Rb2K2Zn2SiGe in Cm; r²SCAN; lattice constant a 7.849 Å; length of lattice vector b 10.70 Å; length of lattice vector c 6.224 Å; ρ 3.055 g/cm3; nearest-neighbor distance averaged over all atoms 2.971 Å
C4H9NO4Se in Pc, external pressure of 4.5 GPa; HSE06+D3(BJ); atomic volume 8.2 Å³ per atom
ilmenite-type NiO3Ti, uniaxial strain ∥ [0001]: +2%; r²SCAN; net magnetic moment μ 0.40 μ_B/atom [observed: unstrained NiO3Ti (R-3): saturation moment per atom 0.446 μB (in a saturating field, 1.5 K, pulsed-field magnetisation)]
Al4Cu5 in I4/mmm, uniaxial strain ∥ [100]: -1%; DFT-LDA; electronic density of states near the Fermi level (within about 0.2 eV) 0.334 states/eV per atom
BiHf4Pd4Sb3 in Fmm2; DFT-LDA; electronic density of states near the Fermi level (within about 0.4 eV) 0.649 states/eV per atom
AlMn2 in I4/mmm; GGA-PBEsol; K_0 225 GPa
Cl6MnTi in R-3, +2.25% shear deformation between [11-20] and [0001]; DD-RSH-CAM; computed band gap E_g 3.73 eV
Fr4CuBr3 in Cmmm; r²SCAN; strong-absorption onset (α = 10 μm⁻¹) 2.677 eV; reflectivity at 589 nm 11.03 %; index of refraction at 589 nm 1.995; optical constant k at λ = 589 nm 0.000; index of refraction at 193 nm 1.768; optical constant k at λ = 193 nm 0.457
RhNi7 in Fm-3m; DFT-LDA; net magnetic moment μ 0.59 μ_B/atom
Mn2Zn3Zr in P4/mmm; PET-OMat-S (machine-learned potential); atomic volume 15.4 Å³ per atom
In2N2OSZn2 in Pm; MS1; E_form -0.39 eV atom⁻¹
AgMg4Pd2Rh in R-3m; GGA-PBEsol; E_form -0.51 eV atom⁻¹
Bi2Lu3P in P-3m1, -2.25% isotropic strain within the (0001) plane; r²SCAN; atomic volume 25.9 Å³ per atom
Ni2P in I4/mcm; HSE; computed band gap E_g 0.00 eV [observed: Ni2P (P-62m): band gap 0 eV (metallic, no gap)]
S4TaTe4W3 in Pm; r2SCAN+D3(BJ); electronic density of states near the Fermi level (within about 0.4 eV) 0.277 states/eV per atom
Ta2O5 in C2/m; BLYP (remark: doubtful: a label or description may not fit the structure that was computed); computed band gap E_g 3.23 eV [observed: Ta2O5 (phase not stated): band gap 4.0 eV]